Li3AlGa2O6 (No. 162) | DFT (PBEsol) | ΔE_f: -2.22 eV/atom
BaSr2Ca3Si2Cl4 (No. 5) | hybrid DFT (HSE06) | ΔE_f: -1.46 eV/atom
ZnYSn2 (No. 123) | hybrid DFT (HSE06) | shear modulus (VRH average): 23.06 GPa | modulus of elasticity (Hill average): 61.87 GPa | single-crystal elastic constant C11: 87.92 GPa | single-crystal elastic constant C12: 60.68 GPa | single-crystal elastic constant C13: 46.87 GPa | single-crystal elastic constant C33: 100.7 GPa
CuInSe2 (P-4m2), -3% biaxial strain in the (001) plane | DFT-LDA | atomic volume: 23.6 Å3/atom; vs measured: unstrained CuInSe2 (I-42d): volume 24.26 Å³/atom (diffraction)
GaB2NSb2 (No. 156) | DFT (r2SCAN) | density: 5.947 g/cm³ | average nearest-neighbor distance: 1.988 Å | length of lattice vector a: 3.573 Å | c: 8.813 Å | average first-shell bond length around the Sb site: 2.242 Å
NiCo2Ge2 (No. 156) | OFR2 | ΔE_f: -0.14 eV/atom
Si (C2/m), +3% biaxial strain in the (001) plane | SCC-DFTB (tight binding) | atomic volume: 22.1 Å3/atom; vs measured: unstrained Si (Fd-3m): volume 20.02 Å³/atom (298 K, diffraction)
CsRbAg2S2 (No. 99) | DFT (PBEsol) | conduction-band effective mass: 0.20 m₀
Sc2RuNi (No. 123) | AM05 | electronic DOS in a window of about ±0.2 eV centered on the Fermi energy: 0.415 states/eV per atom
Co4Ga3Ge (No. 123) | SevenNet-l3i5 (machine-learned potential) (remark: without LO-TO splitting) | highest optical phonon frequency at Γ: 234 1/cm
Pd3Rh (No. 221) | vdW-DF2 (remark: doubtful) | mean Fermi velocity ⟨v_F⟩: 2.177 10⁵ m/s
RbCsBr2 (No. 166) | DFT-LDA (remark: without LO-TO splitting) | highest optical phonon frequency at Γ: 94 1/cm
LaCoSb2 (P4/nmm) | r2SCAN+rVV10 | total magnetic moment per atom: 0.31 μ_B/atom
MgSn2Sb2 (Cmc21) | MACE-MPA-0 (machine-learned potential) | atomic volume: 28.9 Å3/atom
SrCaZnBi2 (No. 36) | PET-OMat-S (machine-learned potential) | ΔE_f: -0.67 eV/atom
ZrNbAl4 (No. 216), +0.5% biaxial strain in the (001) plane | DFT (PBEsol) | minimum optical phonon frequency ω_min at the Γ point (imaginary modes negative): 138.1 1/cm